Ca2TaMoO6 (P21/m)
functional: r2SCAN+DMFT at 600 K, paramagnetic
largest instantaneous local magnetic moment along one axis from DMFT: 2.88 μB
largest long-lived local moment along one axis in paramagnetic DMFT: 2.70 μB
PM-phase electronic gap within DMFT: 1.4 eV

C₄H₆O₃N₂ (P2₁2₁2₁)
functional: r2SCAN+D4
formation enthalpy: -0.28 eV per atom

spinel HgAl₂S₄(100) surface
functional: r2SCAN
surface energy per unit area: 0.53 J/m2

CuFeO3 (R-3)
functional: spin-polarised G0W0 from HSE06 (with PBEsol+U's spin-orbit coupling added)
CBM spin splitting (G0W0+SOC, HSE06 starting point): 1.35 eV
SOC-corrected G₀W₀ bandgap (HSE06 starting point): 1.92 eV
HSE06+G0W0+SOC energy of the lowest empty d level relative to the conduction band minimum: 0.00 eV

tetrarooseveltite (BiAsO₄)
functional: r2SCAN
G-modulus: 43 GPa
Young's modulus E: 117 GPa

ordered K₀.₂Na₀.₈Cl (R3̄m)
functional: HSE06
calculated direct gap Eg^dir: 6.57 eV

Ti₃V₂Si₃(0001) surface (P6₃/mcm)
functional: r2SCAN
work function Φ: 3.68 eV

TiFePt2 (I4/mmm), (213) surface
functional: r2SCAN
work function Φ: 4.23 eV

RuOs (P6̄m2)
functional: r2SCAN
G-modulus: 242 GPa
Young's modulus E: 602 GPa

ordered Mg₀.₂₅Cd₀.₇₅S (P4̄3m)
functional: r2SCANh
calculated band gap: 2.71 eV

V7O13 (P-1)
functional: r2SCAN+U
cell volume per atom: 10.1 A^3/atom
expt.: volume = 9.93 Å³/atom (diffraction)

HfMnAl (Cmcm)
functional: r2SCAN
G-modulus: 90 GPa
Young's modulus E: 214 GPa

Li₄Fe₃Ti₃Sb₂O₁₆ (P1)
functional: a test of r2SCAN+U's magnetic order (no splitting calculated)
remark: not an altermagnet
HSE06 mean altermagnetic band splitting: 0.000 eV

BiTi₈O₇ (Cmmm)
functional: r2SCAN
remark: the magnetic order is undecided
maximum local moment m_max: 0.33 μB
magnetization: 0.00 T
unsigned degree of spin polarisation at EF: 0.00 %
energy of the lowest non-ferromagnetic order relative to the ferromagnetic state: -1 meV per magnetic atom

Mn7F16 (R-3)
functional: r2SCAN+U
G-modulus: 26 GPa
Young's modulus E: 69 GPa

Cs2VF5 (P4/mmm)
functional: r2SCANh
maximum local moment m_max: 1.52 μB
magnetization: 0.00 T
energy of the lowest non-ferromagnetic order relative to the ferromagnetic state: -10 meV per magnetic atom

B₈O (Cm)
functional: r2SCAN
formation enthalpy: -0.57 eV per atom

Ti3Nb2Mo (P21/m), (010) surface
functional: r2SCAN
work function Φ: 4.50 eV

In7Te (Cmmm), (601) surface
functional: r2SCAN+rVV10
remark: perhaps lowered by a distortion
surface energy per unit area: 0.35 J/m2

perovskite NdCrO₃
functional: r2SCAN+U
cell volume per atom: 11.6 A^3/atom
expt.: volume = 11.43 Å³/atom (diffraction)

Bi₃InSe₆ (Pm), light: 638, lifetime: 1, gap: HSE06, bands: semilocal
functional: HSE06, with r2SCAN's spin-orbit correction
calculated absorber band gap in the cell: 0.64 eV
expt.: Bi1.5In0.5Se3 (alloy, R-3m): band gap = 0.6 eV (film, optical)

Ag₂Au₃(121) surface (P4/m)
functional: PBEsol
work function Φ: 5.00 eV

chalcopyrite ZnSnP₂
functional: r2SCAN+rVV10
G-modulus: 44 GPa
Young's modulus E: 110 GPa

Ra2HCl2F (P4/nmm)
functional: r2SCAN
calculated band gap: 4.28 eV

Li2MoO4 (R-3)
functional: r2SCAN+U
G-modulus: 18 GPa
Young's modulus E: 49 GPa

RhB (P63/mmc)
functional: r2SCAN
cell volume per atom: 10.1 A^3/atom

Mg4VO5 (I4/m)
functional: HSE06
calculated band gap: 3.25 eV

Au₂RhIn (P4/mmm)
functional: r2SCAN, at 300 K with vibrations
V(300 K) from r2SCAN with phonon contributions: 17.25 A^3/atom

orthorhombic SmCrO₃
functional: r2SCAN+U
G-modulus: 102 GPa
Young's modulus E: 261 GPa

beta-Si₃N₄
functional: diffusion Monte Carlo on cohesion (with LDA's fixed nodes)
DMC cohesive energy: 6.11 eV per atom
expt.: Si3N4 (hexagonal): cohesive energy = 5.93 eV per atom (atomization energy from thermochemical data at 298 K)

V6O11 (P-1)
functional: r2SCAN+U+rVV10
cell volume per atom: 10.0 A^3/atom
expt.: volume = 10.00 Å³/atom (diffraction)

Nb10C7 (C2/m)
functional: PBEsol+DMFT at 600 K with a fixed double counting, paramagnetic
DMFT gap in the paramagnetic phase: 0.0 eV
m*/m_band (DMFT): 1.09
γ_DMFT per f.u.: 15.6 mJ/(mol K²)
instantaneous on-site magnetic moment m_inst (DMFT): 1.693 μB
long-time local moment from DMFT: 0.08 μB